Simulation summary

DFT (r2SCAN) run on Hf3Sc5Mg4N12 (C2/m) finished: calculated density = 6.36 g/cc, energy above the convex hull of competing phases = 79 meV per atom, E_coh per atom = 6.06 eV/atom, DOS(E_F) = 0.26 per eV per atom
DFT (r2SCAN) run on Ba3SiTe5 (Pna21) finished: cell volume per atom = 40 Å³/atom
DD-r2SCANH with spin-orbit coupling run on Al3NbO12P2 (C2) finished: minimum direct energy gap less the fundamental gap with the dielectric-dependent hybrid DD-r²SCANH = 0.02 eV
r2SCAN, averaged at 300 K, over all directions run on LiGaO2 (lithium metagallate) (I41/amd) finished: average hole effective mass = 1.77 mₑ
HSEsol run on LiAs3O8 (P21/c) finished: heat of formation = -1.4 eV/atom
DFT (r2SCAN) run on TiFe2BiLa2Ca2CsO12 (P-1) finished: cell volume per atom = 15 Å³/atom
DFT (r2SCAN) run on MoIn18N20(010) (Pmn21) finished: γ_surf = 1.2 J m-2
DFT (r2SCAN) run on Mg3Zr4N7 (R3m) finished: cell volume per atom = 13 Å³/atom
DFT (r2SCAN) run on Mo4W9Sc6Li2Na (P4/mmm) (remark: the magnetic order is undecided) finished: net spin moment = 0.1 μB/atom
DFT (r2SCAN) run on MoPoO5 (P21/c) finished: cell volume per atom = 14 Å³/atom
optB86b-vdW run on TiS2 (titanium disulphide) (P63/mmc), (0001) surface plane finished: γ_surf = 0.2 J m-2
derived from HSE06, and from the study of doping limits (r2SCAN, against HSE06's band edges) run on Mg3Ga8Al2Sn3P16 (Pmn21) finished: Fermi energy range ΔE_F between the two doping limits = 0.49 eV
DFT (r2SCAN) run on LuAlO3 (lutetium orthoaluminate) (R3c) finished: shear modulus of elasticity = 111 GPa, elastic modulus (E) = 272 GPa
DFT (r2SCAN) run on AlMg2Ca2LiN4 (P21/c) finished: cell volume per atom = 12 Å³/atom
DFT (r2SCAN) run on Ti2HfCN2 (P-3m1) finished: calculated density = 8.27 g/cc, energy above the convex hull of competing phases = 47 meV per atom, E_coh per atom = 7.13 eV/atom, DOS(E_F) = 0.33 per eV per atom
DFT (r2SCAN) run on SrZrP2O8 (P-1) finished: calculated density = 3.91 g/cc, energy above the convex hull of competing phases = 5 meV per atom, E_coh per atom = 6.14 eV/atom
DFT (r2SCAN) run on Pt6Al3Ge2Si (P21) finished: shear modulus of elasticity = 26 GPa, elastic modulus (E) = 74 GPa
DFT (r2SCAN) run on ordered Hf0.5ZrTi0.5Fe3Al (P3m1) finished: cell volume per atom = 15 Å³/atom
DFT (r2SCAN) run on PtMn3 (P-4m2) finished: net spin moment = 0.0 μB/atom
DFT (r2SCAN) run on Ti3BN(10-1) (P21/m) finished: γ_surf = 2.6 J m-2
hybrid DFT (HSE06) run on ordered Mg0.5Cd0.5Te (I-42d) finished: theoretical minimum direct band gap = 2.45 eV
DFT (r2SCAN) run on Hf2C (R-3m), (10-14) surface finished: work function Φ = 3.7 eV
HSE06 with spin-orbit coupling where it matters, at 300 K run on ZnBeS2 (I-42d) finished: HSE06 hole DOS mass = 1.16 mₑ
an estimate of Ce³⁺'s light (r2SCAN+U ΔSCF and a learned potential's force constants, scaled to measurement) run on Gd2LiSiB3O10 (P21) finished: estimated photon energy of 5d → 4f emission from trivalent cerium = 3.24 eV
DFT (r2SCAN) run on Cu2TlTe2 (I4/mmm) finished: calculated density = 7.76 g/cc, energy above the convex hull of competing phases = -28 meV per atom, DOS(E_F) = 0.34 per eV per atom
r2SCAN+U run on CrInO3 (P21/c) (remark: the magnetic order is undecided) finished: highest magnetic moment on any atom = 2.48 μB, saturation magnetization = 0.62 T, energy gain of the FM state over the most stable alternative spin configuration = 0.4 meV per magnetic atom [observed: CrInO3 (Pnma): ordered moment = 2.5 μB (for Cr, 1.5 K, neutron powder diffraction)]
DFT (r2SCAN) run on TaTiHf4Sc2N10 (Cm) finished: heat of formation = -1.8 eV/atom
RPBE run on Sn3GaCuMgAs6(0001) (P3m1) finished: energy of adsorption of OH (GGA-RPBE) = 0.11 eV
DFT (r2SCAN) run on KBa4CaB3O9Te (I4/mcm) finished: heat of formation = -2.8 eV/atom
r2SCAN+rVV10 run on Bi2Sr4O (P21/c) finished: cell volume per atom = 33 Å³/atom
DFT (LDA) run on NbCu2Si (Cmcm) finished: calculated density = 8.03 g/cc, energy above the convex hull of competing phases = 28 meV per atom, DOS(E_F) = 0.36 per eV per atom
hybrid DFT (HSE06) run on ordered In0.25Ga0.5Al0.25As (Pmn21) finished: theoretical minimum direct band gap = 1.42 eV, theoretical fundamental gap including spin–orbit effects = 1.31 eV